DFT results

We ran GGA-PBEsol on P substituting for Si (site 3 of 5) in Si5C4Ge (Cm) (1 in 15) and found that its density of states within about 0.4 eV of the Fermi level is 0.134 states/eV per atom.
When fcc palladium is calculated with GGA-PBE (remark: doubtful), the density of states within about 0.4 eV of the Fermi level is 1.673 states/eV per atom.
When Rh (Fm-3m) is calculated with revPBE, the density of states within about 0.4 eV of the Fermi level is 1.351 states/eV per atom.
We ran PBEsol+D3(BJ) on LaCd4 (Fmmm) and found that its density of states within about 0.4 eV of the Fermi level is 0.670 states/eV per atom.
We ran GGA-PBEsol on an oxygen-for-carbon substitution (OC) (next to 3 Nb and 3 Zr) in trigonal ZrNb₂C₃ (P3̄m1) (dopant: O, 16.7%) and found that its density of states within about 0.4 eV of the Fermi level is 0.335 states/eV per atom.
We ran optB88-vdW on a silver-for-platinum substitution (AgPt) (next to 4 Bi, 3 Lu and 1 Sc) in rhombohedral Bi₂Pt₂ScLu (R3m) (1-in-8 replacement) (remark: doubtful) and found that its density of states within about 0.4 eV of the Fermi level is 0.195 states/eV per atom.
We ran rSCAN on tetragonal Bi₂GaIn (P4̄m2) and found that its density of states within about 0.4 eV of the Fermi level is 0.314 states/eV per atom.
When In substituting for Sn (site 1 of 2) in Ag5HgSn2 (Pm) (1 in 8) is calculated with r²SCAN, the density of states within about 0.4 eV of the Fermi level is 0.245 states/eV per atom.
When a carbon-for-nitrogen substitution (CN) (site 3 of 3) in rhombohedral Ti₄HfN₅ (R3̄m) (dopant: C, 20%) is calculated with r²SCAN, the density of states within about 0.4 eV of the Fermi level is 0.368 states/eV per atom.
When monoclinic Ga₃In₂Sb₅ (Cm) is calculated with r²SCAN, the density of states within about 0.4 eV of the Fermi level is 0.040 states/eV per atom.
When VMoS2Te2 (P-6m2) is calculated with PBE+D3(BJ) (remark: doubtful), the density of states within about 0.4 eV of the Fermi level is 0.516 states/eV per atom and the spin polarisation near the Fermi level is -20.81 %.
When an aluminum-for-germanium substitution (AlGe) in hexagonal GeSiCSn (P6₃mc) (1-in-8 replacement) is calculated with r²SCAN, the density of states within about 0.4 eV of the Fermi level is 0.089 states/eV per atom.
We ran DFT-LDA on ilmenite-type cobalt(II) titanate and found that its density of states within about 0.4 eV of the Fermi level is 0.560 states/eV per atom, its spin polarisation near the Fermi level is -95.29 % and its largest spin moment on one atom is 2.493 μB. When it is measured, the ordered moment is 3.08 μB (for Co, at 1.5 K, by neutron diffraction, on a powder).
When trigonal MoTiWS₆ (P3m1) is calculated with rev-vdW-DF2, the density of states within about 0.4 eV of the Fermi level is 0.198 states/eV per atom.
When Ga2CO (Cm) is calculated with r2SCAN+D3(BJ), the density of states within about 0.4 eV of the Fermi level is 0.095 states/eV per atom.
We ran r²SCAN on a neutral Rh vacancy in Nb3Rh (Pm-3n) (32-atom cell) and found that its density of states within about 0.4 eV of the Fermi level is 0.880 states/eV per atom.